Calculated properties

According to vdW-DF2, AlScO₃ [#8] has an electron effective mass of 2.34 m₀.
At the MACE-MPA-0+D3(BJ) (machine-learned potential) level, Zn4SSe3 [R3m] shows an average volume per atom of 22.0 Å3/atom.
At the PBEsol level, BiPtHo [#216] (remark: doubtful: the average over energy may be far from the value at the Fermi level itself, and can even change the other way) shows a DOS within ~0.4 eV of EF of 1.641 states/eV per atom.
At the vdW-DF-cx level, LiSbTe₂ [#164] (uniaxial strain ∥ [0001]: -3%) shows a theoretical E_gap of 0.51 eV.
At the r²SCAN+rVV10 level, Ga2TeSe [P63mc] (+3% biaxial strain in the (0001) plane, other dimensions held) shows a strain energy of 16.01 meV per atom and an avg. in-plane stress (+ = tension) of 2.898 GPa.
At the r²SCAN level, GaCuS₂ [#156] (biaxially strained by +1% in the (10-10) plane) (remark: doubtful: the average over energy may be far from the value at the Fermi level itself, and can even change the other way) shows a DOS within ~0.2 eV of EF of 0.099 states/eV per atom.
According to PBE, BiS₂ [#12] (uniaxial strain ∥ [100]: +0.8%) (remark: doubtful) has a hole effective mass mh* harmonically averaged over directions of 0.304 m₀.
At the MACE-MPA-0 (machine-learned potential) level, Hf2TiTaN4 [P2/m] shows a B0 of 282 GPa.
At the PBE level, Ir₂CoRuSi₈ [#10] (lattice parameters set to RuCoNi₂Si₈ values) shows a theoretical E_gap of 0.00 eV.
At the PBEsol level, Al₂GaN₃ [#71] (uniaxial strain ∥ [100]: +1.6%) shows a lowest Γ-point phonon frequency excluding acoustic modes (imaginary reported as negative) of 179.1 1/cm, a one-third of the trace of the high-frequency dielectric tensor of 5.998 and a n∞ (orientational average) of 2.449. In experiments on Al2GaN3 (alloy, P63mc), the refractive index is 2.211 (film, along c, prism coupling at 632.8 nm).
According to LDA, rock-salt AlP [#225] has an average volume per atom of 15.8 Å3/atom.
According to PBE, Li2MgIn [Fm-3m] has a lowest Γ-point phonon frequency excluding acoustic modes (imaginary reported as negative) of 140.8 1/cm.
According to HSE06, Y2Sc2InN5 [I4mm] (+2% biaxial strain in the (001) plane) has a theoretical E_gap of 1.33 eV.
According to LDA, NbGe₂ [#62] has a theoretical E_gap of 0.00 eV. Experiment gives NbGe2 (phase not stated) a band gap of 0 eV (metallic, no gap).
According to PBE0@PBE, Mo₂S₃Se [#156] (uniaxial strain ∥ [11-20]: +1.2%) has a theoretical minimum direct energy gap of 2.564 eV.
At the PBEsol level, ZnMgO₂ [#12] (uniaxial strain ∥ [100]: -2.4%) shows a theoretical minimum direct energy gap of 2.458 eV. In experiments on ZnMgO2 (alloy, P63mc), the band gap is 4.5 eV (film).